{"compound": "CaCl2 (calcium chloride)", "space_group": "P42/mnm", "method": "MACE-MPA-0 (machine-learned potential)", "atomic volume [Å³/atom]": 29, "measured": "CaCl2 (Pnnm): volume = 28.09 Å³/atom (diffraction)"}
{"compound": "CdO (cadmium(II) oxide)", "space_group": "P4/nmm", "method": "rVV10", "atomic volume [Å³/atom]": 15, "measured": "CdO (Fm-3m): volume = 12.94 Å³/atom (diffraction)"}
{"compound": "Si2Ge2C", "space_group": "Cm", "method": "DFT (PBE)", "atomic volume [Å³/atom]": 17}
{"compound": "B2 MgAg", "space_group": "Pm-3m", "method": "EAM (force field)", "atomic volume [Å³/atom]": 20, "measured": "volume = 17.64 Å³/atom (diffraction)"}
{"compound": "PtVSi", "space_group": "P63/mmc", "system": "(0001) in-plane biaxial strain of -0.75%", "method": "CHGNet 0.3.0 (machine-learned potential)", "atomic volume [Å³/atom]": 14}
{"compound": "ordered Hf0.5Zr0.5Cl4", "space_group": "P2", "system": "(001) in-plane biaxial strain of +0.75%", "method": "PET-OMAD-S+D3(BJ) (machine-learned potential)", "atomic volume [Å³/atom]": 26}
{"compound": "NaCl-type hafnium monocarbide", "method": "DFT (PBEsol)", "atomic volume [Å³/atom]": 12}
{"compound": "spinel tricobalt tetroxide", "method": "CHGNet 0.3.0 (machine-learned potential)", "atomic volume [Å³/atom]": 10, "measured": "volume = 9.37 Å³/atom (diffraction)"}